We ran r²SCAN on antifluorite Li2Te in Fm-3m and found that its density is 3.40 g/cm³, its energy above competing phases is -254 meV/atom and its cohesive energy is 3.00 eV/atom. When it is measured, the density is 3.39 g/cm³ (fluorite, X-ray) and the cohesive energy is 2.97 eV per atom (heats of formation).
We ran PBEsol, at 300 K with vibrations on CeAlSi2 in P-3m1 and found that its volume at 300 K with vibrations by PBEsol is 19.92 Å³ per atom.
When cubic Cs2GeF6 in Fm-3m is calculated with r2SCAN, of the electrons alone, at long wavelengths, the refractive index is 1.420 and the birefringence is 0.000.
We ran r²SCAN on orthorhombic KAg2TaSe4 (potassium silver tantalum selenide) in Ama2 and found that its electronic permittivity by r2SCAN is 5.00.
We ran r²SCAN on cubic Cs3CoF6 (cesium cobalt fluoride) in Fm-3m and found that its formation energy is -2.74 eV per atom.
We ran isotropic Eliashberg theory in PBEsol on L10 CdPt and found that its superconducting temperature by isotropic Eliashberg theory is 0.0 K.
We ran HSE06 on monoclinic K2ZrF6 (potassium zirconium fluoride) in C2/c and found that its calculated least direct gap is 8.04 eV.
When orthorhombic FeBi2 intermetallic in Pnnm (spin polarisation off) is calculated with r²SCAN, the formation energy is 0.49 eV per atom.
When tetragonal Tl2CdSnSe4 (thallium cadmium tin selenide) in I-42m is calculated with HSE06, the calculated least direct gap is 1.11 eV. In the lab, it shows a band gap of 1.39 eV (optical).
When cubic NaSbF6 in Fm-3m (gap: HSE06, wavelength: 589, thickness: 500) is calculated with r²SCAN, the calculated Kane energy of the transition across the least direct gap is 0.00 eV.
We ran r²SCAN on tetragonal Pt5InSi (platinum indium silicide) in P4/mmm and found that its magnetic moment is 0.00 μB per atom.
We ran an independent-particle absorption spectrum (r2SCAN, shifted to HSE06's gap) on NaAgCdSe2 in P3m1 (gap: HSE06, wavelength: 589, thickness: 500) and found that its calculated height of the onset of absorption above the band gap is 0.03 eV, its spread of the onset of absorption between polarisations is 0.70 eV, its absorption coefficient at 589 nm is 3.20 per μm, its limiting solar efficiency of a film 500 nm thick is 21.3 %, its refractive index at 589 nm is 2.68 and its birefringence at 589 nm is 0.021.
When tetragonal LiZnSb (lithium zinc antimonide) in P4/nmm is calculated with r²SCAN, the magnetic moment is 0.00 μB per atom.
When the (502) surface of CaPtSi in P213 is calculated with r²SCAN, the surface energy is 1.29 J/m².
When rhombohedral Sr2BiBr (strontium bismuth bromide) in R-3m is calculated with r2SCAN+rVV10, the magnetic moment is 0.00 μB per atom.
When antiperovskite Ca3GeN is calculated with r²SCAN, the formation energy is -0.87 eV per atom.
When ThRhSb in F-43m is calculated with HSE06, the calculated band gap is 1.19 eV.
We ran r²SCAN on löllingite (FeAs2) and found that its Debye mean of the sound speeds is 4.46 km/s, its highest sound speed in any direction is 7.05 km/s, its lowest sound speed in any direction is 3.37 km/s, its acoustic impedance of a polycrystal is 49.2 MRayl and its least lattice thermal conductivity at 300 K by Cahill's model is 1.13 W/(m K).
When orthorhombic CeNiAl2 intermetallic in Cmcm is calculated with r²SCAN (remark: the magnetic order is undecided), the magnetic moment is 0.00 μB per atom.
When KGaO2 in R-3m is calculated with r²SCAN, the electron effective mass is 0.35 electron masses.
We ran HSE06 on trigonal Li2SiF6 in P321 and found that its calculated band gap is 11.15 eV.
We ran PET-OMat, Reuss's bound at 300 K (on a structure that the potential relaxed and DFT didn't) on MgAl3 in Pm-3m and found that its Reuss bulk modulus at 300 K by a learned potential is 49 GPa.
When rhombohedral Sr2SbI in R-3m is calculated with HSE06, the calculated least direct gap is 2.01 eV.
We ran r2SCAN+rVV10 on rhombohedral Ca2BiBr (calcium bismuth bromide) in R-3m and found that its density is 4.76 g/cm³, its energy above competing phases is 85 meV/atom and its cohesive energy is 3.59 eV/atom.
When rhombohedral Ca2SbCl in R-3m is calculated with r2SCAN+rVV10 (remark: without LO-TO splitting), the highest zone-center phonon is 213 cm⁻¹.
We ran r²SCAN on cubic Cs2AgAlF6 (cesium silver aluminum fluoride) in Fm-3m and found that its density is 5.20 g/cm³, its energy above competing phases is -22 meV/atom and its cohesive energy is 4.37 eV/atom.
We ran PBEsol on tetragonal ZrAl intermetallic in P4/mmm and found that its logarithmic mean energy of the phonons that couple is 16.2 meV, its London penetration depth without defects is 45 nm, its coherence length without defects is 321 nm, its spread of the superconducting gap over the Fermi surface is 97 % and its product of λ and the phonons' mean square energy is 207 meV².
We ran r²SCAN on cubic ScBa2SbO6 in Fm-3m and found that its volume is 13.9 Å³ per atom.
When monoclinic Sr2TaN3 (strontium tantalum nitride) in C2/c is calculated with r2SCAN+rVV10, the largest Brillouin figure n⁷p²/ρv is 341.5 10⁻⁹ m² s/kg, the change of the mean refractive index with pressure is 5.50 10⁻³ per GPa, the largest stress-optic coefficient is 8 per TPa and the largest acousto-optic figure of merit for longitudinal sound is 3.25 10⁻¹⁵ s³/kg.
We ran r²SCAN on Heusler AlZrPd2 in Fm-3m and found that its formation energy is -0.83 eV per atom.
When monoclinic AgMg2InS4 (silver magnesium indium sulfide) in Cm is calculated with AMSET (r2SCAN's bands fitted to HSE06's, with spin-orbit coupling), the mobility with 10¹⁹ holes per cm³ at 300 K by AMSET is 10 cm²/(V s), the rate at which polar phonons scatter holes in the pure crystal at 300 K is 146.3 per ps and the share of polar phonons in the pure crystal's scattering of holes at 300 K is 82 %.
We ran PBEsol, harmonic on cubic ZrRhSb (zirconium rhodium antimonide) in F-43m (element: Sb) and found that its lowest optical phonon at Γ (negative if imaginary) by PBEsol is 187 cm⁻¹, its highest phonon at Γ without the LO shift by PBEsol is 211 cm⁻¹, its lowest phonon among the waves that double the cell (negative if imaginary) by PBEsol is 103 cm⁻¹, its most imaginary phonon (negative, or 0 if there is none) by PBEsol is 0 cm⁻¹, its top of the phonon spectrum by PBEsol is 248 cm⁻¹ and its mean phonon frequency by PBEsol is 167 cm⁻¹.